rock salt TiN (Fm-3m), +1% (111) biaxial strain
functional: SCAN+rVV10
volume: 9.6 Å³/atom
measured: unstrained TiN (Fm-3m): volume = 9.49 Å³/atom (diffraction)

cubic Cr1 V3 (Fm-3m)
functional: DFT-r2SCAN
volume: 12.7 Å³/atom

tetragonal Al1 Nb1 Pt1 Ru1 (I-4m2)
functional: r2SCAN-L
volume: 15.3 Å³/atom

MoSe3 (Imma)
functional: DFT (LDA)
volume: 21.9 Å³/atom

orthorhombic Ag2 Ge1 S2 Se2 Zn1 (Fmm2)
functional: HSE12
volume: 23.3 Å³/atom

InPd5As (P4/mmm)
functional: DFT-PBEsol
volume: 15.8 Å³/atom

InAlP2 (P-4m2)
functional: BLYP
volume: 24.5 Å³/atom

monoclinic Al2 Ba2 Cd1 O6 (C2/m)
functional: MACE-MPA-0 (machine-learned potential)
volume: 16.4 Å³/atom

orthorhombic C1 Ge1 Si2 (Pmm2), -0.75% uniaxial strain parallel to [010]
functional: optB86b-vdW
volume: 15.6 Å³/atom

Rb5TlC2O6F2 (Pm)
functional: HISS+SOC
volume: 19.0 Å³/atom

monoclinic Lu1 O4 Y1 (Cm)
functional: DFT-r2SCAN
volume: 12.5 Å³/atom

Ti2RhSi2 (P4/mbm)
functional: DFT-r2SCAN
volume: 14.5 Å³/atom

c-ZrO2
functional: DFT (LDA)
volume: 10.6 Å³/atom
measured: volume = 10.99 Å³/atom (diffraction)

Pb2CdSnSe4 (P2/m)
functional: DFT-PBEsol
volume: 26.3 Å³/atom

tetragonal Ba1 Ni1 Sn3 (I4mm), -1% (001) biaxial strain
functional: DFT-PBEsol
volume: 24.5 Å³/atom

monoclinic Be1 Se2 Zn1 (Cm)
functional: DFT-PBEsol
volume: 19.4 Å³/atom

monoclinic F1 I1 O2 (Cc)
functional: PET-OMat-S+D3(BJ) (machine-learned potential)
volume: 16.2 Å³/atom

YZrInAl (P4mm)
functional: r2SCAN+D3(BJ)-ATM
volume: 22.5 Å³/atom

tetragonal Br2 Cl1 In1 Mg1 (P4/mmm), +2% uniaxial strain parallel to [110]
functional: DFT-PBEsol
volume: 27.1 Å³/atom

tetragonal Ca1 Co2 Sb1 Si1 (I4mm), +1.2% (001) biaxial strain
functional: DFT-r2SCAN
volume: 17.2 Å³/atom

orthorhombic Pd2 Ta1 (Immm)
functional: OFR2
volume: 15.3 Å³/atom
measured: volume = 15.36 Å³/atom (diffraction)

orthorhombic Ca1 Cs1 Cu1 Se2 (Cmme)
functional: PET-OMat-S (machine-learned potential)
volume: 34.5 Å³/atom

trigonal Bi1 H6 Li1 (P312)
functional: DFT (LDA)
volume: 9.5 Å³/atom

ZrTi3Zn2N2 (Pm)
functional: DFT-r2SCAN
volume: 13.7 Å³/atom

Rh5Sn (Cmmm)
functional: DFT (LDA)
volume: 14.1 Å³/atom

tetragonal Al3 As2 P1 (I-4m2), +2% (001) biaxial strain
functional: DFT-r2SCAN
volume: 22.5 Å³/atom

GaAl3N2P2 (P3m1)
functional: DFT-PBEsol
volume: 15.3 Å³/atom

VCoGe (F-43m)
functional: rSCAN
volume: 13.6 Å³/atom

CoPtSi4 (P4/mmm)
functional: DFT-HSE06
volume: 14.0 Å³/atom

tetragonal As1 La2 Se1 (P4/mmm)
functional: PET-OMAD-S (machine-learned potential)
volume: 28.2 Å³/atom

Mg2Cd3Se3Te2 (R3m), -2.4% uniaxial strain along [0001]
functional: DFT-HSE06
volume: 30.2 Å³/atom

trigonal Al1 As1 B3 Sb3 (P3m1)
functional: mBEEF
volume: 19.3 Å³/atom